Simulation summary

[r2SCAN+D4] HfSeS (space group P3m1): mean atomic volume = 24.2 Å3/atom
[r2SCAN] Au3 Ga1 Sr2 (space group Cm), NM calculation: mean atomic volume = 24.3 Å3/atom
[r2SCAN+rVV10] La1 Te2 Tl1 (space group R3̄m): mean atomic volume = 37.5 Å3/atom
[r2SCAN] Ni1 P6 Rh1 (space group C2/m): mean atomic volume = 15.6 Å3/atom
[r2SCAN+rVV10] Nd2 Pd1 Sb4 (space group P4̄m2): mean atomic volume = 27.2 Å3/atom
[r2SCAN] Bi1 Mg1 Pt1 (space group F4̄3m): mean atomic volume = 22.5 Å3/atom
[r2SCAN] Be1 Ge1 P2 (space group I4̄2d): mean atomic volume = 17.5 Å3/atom
[r2SCAN+U] sarcopside-type Ni₃(PO₄)₂ (space group P2₁/c): mean atomic volume = 10.7 Å3/atom; vs observed: volume = 10.65 Å³/atom (diffraction)
[r2SCAN+rVV10] Ag4 Ba3 Bi4 (space group Immm): mean atomic volume = 29.7 Å3/atom
[r2SCAN] Al1 Hf1 Zn1 (space group Cmmm): mean atomic volume = 17.1 Å3/atom
[r2SCAN] Ce1 In2 Ir1 (space group Cmcm): mean atomic volume = 22.8 Å3/atom
[r2SCAN] Gd2 Ge3 Zn6 (space group P6̄2m): mean atomic volume = 18.0 Å3/atom; vs observed: volume = 18.29 Å³/atom (diffraction)
[r2SCAN+rVV10] ZrSi2-type HfGe₂: mean atomic volume = 17.6 Å3/atom; vs observed: volume = 18.03 Å³/atom (diffraction)
[r2SCAN+rVV10] Ag5 Ga1 (space group C2/m): mean atomic volume = 16.7 Å3/atom
[r2SCAN] Au1 Ge1 Sc2 (space group P2₁/m): mean atomic volume = 19.9 Å3/atom
[r2SCAN] ZnSn3Nb2O9 (space group Cm): mean atomic volume = 14.4 Å3/atom
[r2SCAN] In2 S4 Sn1 (space group C2/m): mean atomic volume = 24.4 Å3/atom
[r2SCAN+rVV10] Co1 H6 Nd1 (space group R3̄m): mean atomic volume = 7.9 Å3/atom
[r2SCAN] Hf2 Mn1 Si2 (space group P4/mbm): mean atomic volume = 16.3 Å3/atom
[r2SCAN+rVV10] Cd8 Hg7 Pt1 S8 Te8 (space group P1): mean atomic volume = 29.2 Å3/atom
[r2SCAN] Ag1 F48 Ru8 Sr7 (space group P1̄): mean atomic volume = 12.8 Å3/atom
[r2SCAN] β-BaB₂O₄: mean atomic volume = 13.8 Å3/atom; vs observed: volume = 13.92 Å³/atom (323 K, diffraction)
[r2SCAN] Al1 B1 Cu2 Te4 (space group I4̄): mean atomic volume = 24.4 Å3/atom
[r2SCAN] C2 Hf1 Nb1 (space group P4/mmm): mean atomic volume = 11.8 Å3/atom